First-principles data

Hf3SnS8 (hafnium tin sulfide) (P2/m, #10)
functional: SevenNet-l3i5+D3(BJ) (machine-learned potential)
volume: 21.8 Å3/atom

SbScSe2Te (R3m)
functional: PET-OMAD-S+D3(BJ) (machine-learned potential)
bulk modulus: 51 GPa

HfGeO4 (P-4m2), at 5 GPa
functional: MACE-MPA-0 (machine-learned potential)
volume: 10.4 Å3/atom
experimental value: HfGeO4 (I41/a) at ambient pressure: volume 10.34 Å³/atom (diffraction)

GeHfO3 (Pm-3m, #221), at the lattice parameters of GeTiO3
functional: SevenNet-0 (machine-learned potential)
lowest optical phonon frequency at Γ (imaginary shown as negative): -307.5 cm-1

Co4GeSi3 (P21, #4), uniaxial [010] strain of +1.2%
functional: DFT (PBEsol)
volume: 11.7 Å3/atom

In3GaTe2Se2 (P3m1), +0.5% uniaxial strain along [1-100]
functional: DFT-LDA
volume: 30.4 Å3/atom

iron(III) niobate (FeNbO4) (Cmmm, #65), AFM stacking of FM (001) layers
functional: DFT (PBEsol)
volume: 10.9 Å3/atom
experimental value: FeNbO4 (P2/c): volume 10.82 Å³/atom (diffraction)

GeSi3O8 (Immm), at 8 GPa
functional: DFT (PBEsol)
longest O bond length in the first coordination shell: 1.858 angstrom
volume change: -2.730 %

HfNbS4 (hafnium niobium sulfide), isolated sheet, isotropic in-plane strain of -2%
functional: r2SCAN meta-GGA
DOS near E_F (about ±0.2 eV): 0.320 states/eV per atom

manganese orthotellurate (Mn3TeO6) (R-3, #148), biaxially strained by -2% in the (0001) plane
functional: DFT (PBE)
remark: not the ground state
largest local magnetic moment (spin contribution): 4.451 μ_B
strain energy: 5.997 meV atom⁻¹
mean in-plane stress (negative in compression): -3.639 GPa

Ag2MgPb intermetallic (P63/mmc, #194)
functional: DFT (PBEsol)
DOS near E_F (about ±0.2 eV): 0.277 states/eV per atom

Na4AuCuP2 (sodium gold copper phosphide) (C2/m, #12), biaxially strained by +1.5% in the (100) plane
functional: SevenNet-0 (machine-learned potential)
volume: 21.3 Å3/atom

AgCo2 intermetallic (P-3m1, #164)
functional: DFT (PBE)
calculated E_gap: 0.00 eV

Mg3Zn3W2N8 (magnesium zinc tungsten nitride) (Pm, #6), biaxially strained by +3% in the (001) plane
functional: DFT (PBEsol)
direction-averaged hole mass m_h (harmonic mean): 1.302 m0
strain energy: 15.27 meV atom⁻¹
mean in-plane stress (negative in compression): 6.549 GPa

SrCaHf2O6 (P4/mmm)
functional: DFT (PBE)
volume: 14.1 Å3/atom

paraelectric lithium niobate, biaxially strained by +3% in the (0001) plane
functional: WC
strain energy: 15.03 meV atom⁻¹
mean in-plane stress (negative in compression): 7.026 GPa